| compound | space group | case | functional | remark | result | measured |
|---|---|---|---|---|---|---|
| BaNiO3-type barium zirconium selenide | - | r2SCAN structure | LAK | without dispersion, so weakly bound layers or chains may lie too far apart; its Fermi surface is small, so slight doping could change this greatly; it has a gap, or nearly one, in some functional, so may be no metal | ρ₀λ product along a (constant mean free path approximation) 2570 ×10⁻¹⁶ Ω m²; ρλ along the c axis at constant λ 5280 ×10⁻¹⁶ Ω m²; ρλ product (constant mean free path, from the direction-averaged conductivity) 3110 ×10⁻¹⁶ Ω m² | - |
| Be–Y pair (neutral atoms, isolated) | - | lowest electronic state found, relative to the separate atoms | scalar-relativistic PBE0 | not checked against measurements | interaction potential at an internuclear distance of 0.35 Å 979.0 eV; interaction potential at an internuclear distance of 0.4 Å 700.6 eV; interaction potential at an internuclear distance of 0.45 Å 510.6 eV; interaction potential at an internuclear distance of 0.5 Å 380.0 eV; interaction potential at an internuclear distance of 0.6 Å 224.2 eV; interaction potential at an internuclear distance of 0.7 Å 141.4 eV | - |
| reaction Ru(CF3C(O)CC(CF3)O)(hfac)* → Ru(hfac)* + CF3C(O)CC(CF3)O* on Ru(0001) | - | hfac: hexafluoroacetylacetonate | optB88-vdW//rev-vdW-DF2 | the same calculation in rev-vdW-DF2 missed its lab check; the barrier may be too low, as DFT didn't follow the whole path; DFT didn't follow the whole path | reaction barrier measured from the adsorbed reactant 1.02 eV | - |
| cubic LiPd2Sn | Fm-3m | - | r2SCAN meta-GGA | the lattice has imaginary phonons at 295 K in one or more functionals | a 6.2938 Å | a = 6.264 Å (Heusler L21, 300 K, powder XRD) |
| β-trisilicon tetranitride | - | Pt_Si, net spin 0 μB at charge -2 and 1 μB at charge -3 | DD-r2SCAN | the spin is unsure; such values missed their lab check | E(q = -2, Req of q = -3) − E(q = -2, Req of q = -2) 1.24 eV; electron–phonon coupling strength (Huang–Rhys factor) in charge state -2, from the geometry of charge state -3 38; effective phonon energy ħΩ in charge state -2, along the -2/-3 configuration coordinate 29 meV; E(q = -3, Req of q = -2) − E(q = -3, Req of q = -3) 1.17 eV; electron–phonon coupling strength (Huang–Rhys factor) in charge state -3, from the geometry of charge state -2 27; effective phonon energy ħΩ in charge state -3, along the -2/-3 configuration coordinate 38 meV | - |
| Cu(111) (clean surface) | - | reaction RuO4 → RuO3* + O* at a full inhibitor layer of CF3COOH (bound by CF3COOH → C2O2F3* + ½ H2; 6.1 per nm²), less one molecule per cell,, 1.48 nm² cell | optB88-vdW//r2SCAN+rVV10 | not checked against measurements; the inhibitors move aside, over an unknown barrier | energy of the transition state with respect to the separated reactants -1.60 eV; transition-state energy relative to the adsorbed state 1.01 eV; shift of the transition-state energy by the inhibitor, inhibited less uninhibited surface, each at its best site 0.29 eV; reaction energy to the adsorbed products, relative to the separated reactants -1.97 eV | - |
| atomic Mo adsorbed on Mo(110) | - | - | RPBE//rev-vdW-DF2 | the same calculation in rev-vdW-DF2 missed its lab check | ΔE_form vs. Mo(s) 0.99 eV | - |
| gaseous carbon monoxide (CO) | - | C atom (bonded to O), isolated molecule | r2SCAN ΔSCF on r2SCAN+rVV10 geometries | - | C 1s binding energy (referenced to the vacuum level, calibrated to one measured line) 296.34 eV; C 1s BE shift from C with 4 bonded H neighbors in CH4 vapor 5.50 eV; initial-state contribution to the C 1s core-level shift relative to C bonded to 4 H in gas-phase CH4 3.69 eV; electronic relaxation part of the carbon 1s XPS shift, referenced to C attached to 4 H in CH4 vapour 1.81 eV | - |
| H2O on clean Si(100)-p(2×2) with buckled dimers | - | coverage 0.85 per nm², intact | rev-vdW-DF2//r2SCAN+rVV10 | the same calculation in r2SCAN+rVV10 missed its lab check | adsorbate binding energy Eb (more negative = stronger binding) -0.79 eV | - |
| reaction Al(C2H5)2(EtCp)* → Al(C2H5)(EtCp)* + C2H5* on Al/Ir-terminated IrAl(110) | - | - | optB88-vdW//rev-vdW-DF2 | this method puts whole depositions too far uphill | reaction energy with each species adsorbed separately -0.23 eV | - |
| gas-phase dissociative ionization e⁻ + InMe2(nBu) → InMe(nBu)⁺ + CH3 + 2 e⁻ | - | - | ωB97M-V//ωB97X-D3(BJ) | not checked against measurements | thermochemical threshold at 0 K 8.27 eV | - |
| interstitial H in the subsurface of Si-terminated C54-TiSi2(111) | - | axes a < b < c, 1.5 H atoms/nm², most stable site 2.15 to 4.3 Å deep | r2SCAN+rVV10 on rescaled rev-vdW-DF2 geometries | the same calculation in rev-vdW-DF2 missed its lab check on pure metals; the clean surface is partly reconstructed | hydrogen absorption energy E_abs referenced to gas-phase 1/2 H2 (negative values are exothermic) 0.58 eV; relative energy vs. surface H 0.90 eV | - |
| cubic Rh (elemental rhodium) | Fm-3m | (2 2 1)-oriented surface, unreconstructed, vicinal to (111) | DFT (PBEsol) | not checked against measurements | γ_surf 2.74 J/m2 | - |
| amorphous SiO2 with 4.1 OH per nm² | - | reaction O-H* + Zr(NMe2)4 → O-Zr(NMe2)3* + HNMe2 (Zr(NMe2)4 = tetrakis(dimethylamido)zirconium) at a full inhibitor layer of acetic acid (bound by AcOH + OH* → C2H3O2* + H2O; 3.4 per nm²), 1.45 nm² cell | HSE06-D3(BJ)//r2SCAN+rVV10 | not checked against measurements; from a constrained structure, not a true saddle; one patch of a glass that a learned potential made; the slab has a lower form | energy of the transition state with respect to the separated reactants 0.23 eV; transition-state energy relative to the adsorbed state 1.23 eV | - |
| hexagonal Os (osmium) | P63/mmc | isolated [10-10] nanowire with a diameter of 0.87 nm, made, 20 atoms per repeat, 300 K, current along the wire | RPBE on rescaled r2SCAN geometries | not checked against measurements; functionals differ widely on its moments | ballistic conductance 5.79 G₀; area-normalized ballistic conductance 0.746 ×10¹⁵ S/m²; ballistic G/A as a fraction of the bulk value 0.667; electrical conductivity normalized to the bulk value for the same constant relaxation time 0.177 | - |
| ZrO2 | P42/nmc | tetragonal structure, in shear on (010) along [001], other stresses relaxed | r2SCAN meta-GGA | - | shear stress (true) at 5.7% applied shear strain 0.81 GPa; shear stress (true) at 6.1% applied shear strain 0.78 GPa; shear stress (true) at 7% applied shear strain 0.55 GPa | - |